Calculated properties

NaPbGdCl6 (P-1); DFT-r2SCAN; formation energy: -2.08 eV per atom
BiFeO3 (Cc); r2SCAN+U; density: 7.65 g/cm³; energy above competing phases: 7 meV/atom [lab value: BiFeO3 (R3c): density 8.31 g/cm³ (polycrystal, pycnometer)]
Ni2CaSi5 (No. 99); DFT-r2SCAN; formation energy: -0.39 eV per atom
Fe2Ba3O5Br2 (No. 199); r2SCAN+U+rVV10; volume: 21.2 Å³ per atom [lab value: volume 20.86 Å³/atom (diffraction)]